Calculated properties

Compound	Symmetry	System	measured	Method	Remark	Result
HfZrSe3Te	P3m1	-	-	rev-vdW-DF2	-	energy of formation -1.2 eV/atom
Sn2ZrGeO8	Pmm2	-	-	SevenNet-0 (machine-learned potential)	-	volume 12 Å³/atom
Ga2NCl	-	sheet	-	DFT-PBE	-	ionization energy 5.7 eV
Janus SnSSe	-	-	-	GW (G0W0 from LDA)	-	calculated smallest direct gap 1.657 eV
MgB2Cl8	P-3m1	-	-	PET-OMat-S+D3(BJ) (machine-learned potential)	-	energy of formation -1.3 eV/atom
SnSi	Pmma	-	-	DFT-PBEsol	-	density 4.590 g/cm³; mean distance to the nearest neighbour 2.544 Å; lattice constant a 4.244 Å; lattice constant b 4.157 Å; lattice constant c 12.04 Å; mean distance from the Sn site to its 4 nearest neighbours 2.714 Å
VFe	Pm-3m	-	saturation moment per atom = 0.41 μB (saturation magnetisation)	DFT (LDA)	-	net moment 0.4 μB/atom
Ga2AlP3	I-4m2	at 4 GPa	-	DFT-PBE	-	volume 20 Å³/atom
TaC	F-43m	-	TaC (Fm-3m): formation enthalpy = -146.5 kJ/mol (298 K)	DFT-PBEsol	-	energy of formation -0.1 eV/atom
natrite (Na2CO3)	-	(010) in-plane biaxial strain of +2%, no out-of-plane cell relaxation	-	DFT-PBEsol	-	mean electron mass 0.61 m_e
GaAl3N4	Pm	(001) in-plane biaxial strain of +2.25%, no out-of-plane cell relaxation	Al0.75Ga0.25N (alloy, wurtzite, P63mc): band gap = 5.25 eV (film, 300 K, deep-UV photoluminescence)	PW91	-	calculated smallest direct gap 3.288 eV
CuO	P4/nmm	on the lattice of SnO	-	rev-vdW-DF2	-	density of states within about 0.4 eV of the Fermi level 0.467 states/eV per atom; highest zone-centre vibration of the computed cell 584.7 cm⁻¹
ZrSiC2	P63mc	-	-	DFT-PBEsol	-	energy of formation 0.0 eV/atom
MgS	P63mc	(11-20) in-plane biaxial strain of -2.25%, no out-of-plane cell relaxation	-	DFT-HSE06	-	calculated band gap 4.8 eV
Hf3ZrO8	Amm2	uniaxially strained by -0.8% along [010]	-	DFT-PBEsol	-	lattice constant a 3.578 Å; lattice constant b 7.063 Å; lattice constant c 10.29 Å; density 9.635 g/cm³; mean distance to the nearest neighbour 2.058 Å; shortest distance from Zr to its first shell of neighbours 2.063 Å
Ge5STe4	I4/mmm	-	-	DFT-PBE	-	volume 26 Å³/atom
YNbO4	P4/nbm	-	-	MACE-MPA-0 (machine-learned potential)	-	energy of formation -3.3 eV/atom
InAl3P2As2	R3m	under biaxial strain of -1.5% in the (0001) plane	-	DFT-PBEsol	-	volume 22 Å³/atom
TaNbO4	P-421m	-	-	DFT-PBEsol	doubtful: it includes the strain energy of another functional's geometry	energy of formation -2.7 eV/atom
orthorhombic CaHfO3	Pnma	(100) in-plane biaxial strain of +1.5%, no out-of-plane cell relaxation	-	DFT (LDA)	-	mean electron mass 0.78 m_e
YScInN3	P3m1	applied [11-20]–[1-100] shear of +3%	-	PET-OMat-S (machine-learned potential)	-	energy relative to the unstrained cell 4.004 meV/atom; shear stress 3.254 GPa
CsI	Fm-3m	+3% biaxial strain in the (001) plane	unstrained CsI (CsCl type, Pm-3m): electron mass = 0.96 m_e (polaron mass)	DFT-r2SCAN	-	mean electron mass 0.37 m_e
Ge7C	Cm	-	-	GFN1-xTB (tight binding)	-	density of states within about 0.2 eV of the Fermi level 0.073 states/eV per atom
RuCo2PtSi8	Pmmm	-	-	r2SCAN+rVV10	-	volume 14 Å³/atom